1. tetragonal CeRuSbO [P4/nmm, no. 129]: MACE-MPA-0 (machine-learned potential) volume per atom 18.7 Å³/atom
2. PuRu2 [Fd-3m]: r²SCAN (remark: doubtful) volume per atom 17.8 Å³/atom [measured: volume 17.38 Å³/atom (diffraction)]
3. tetragonal Ba2CaReO6: SCAN+rVV10 volume per atom 14.5 Å³/atom [measured: volume 14.56 Å³/atom (diffraction)]
4. triclinic PdS2Br6 [P-1, no. 2]: rev-vdW-DF2 volume per atom 28.4 Å³/atom
5. cubic SnHg3S4 [P-43m, no. 215]: PBEsol volume per atom 27.2 Å³/atom
6. tetragonal CsRb2RhO4 [I-4m2, no. 119], ε_[001] = -2%, uniaxial: CHGNet 0.3.0 (machine-learned potential) volume per atom 22.7 Å³/atom
7. antiperovskite Li3SeH, (111) in-plane biaxial strain of +1%: SG4 volume per atom 12.0 Å³/atom
8. K2NaLaF6 [I4/m], -0.75% biaxial strain in the (001) plane: r²SCAN volume per atom 17.3 Å³/atom
9. tetragonal Na2LiPSe4 [I-4, no. 82]: LDA volume per atom 23.4 Å³/atom
10. orthorhombic AgSbF4 [Pmn21, no. 31]: PET-MAD-S 1.6 (machine-learned potential) (remark: doubtful: it relaxed to a cell whose proportions differ from the given one's by over 8%) volume per atom 13.9 Å³/atom
11. Zn3Hg2S4Se [I-4m2]: PBEsol volume per atom 22.2 Å³/atom
12. Co2AuSn [P4/mmm], -2% biaxial strain in the (100) plane: LDA volume per atom 13.4 Å³/atom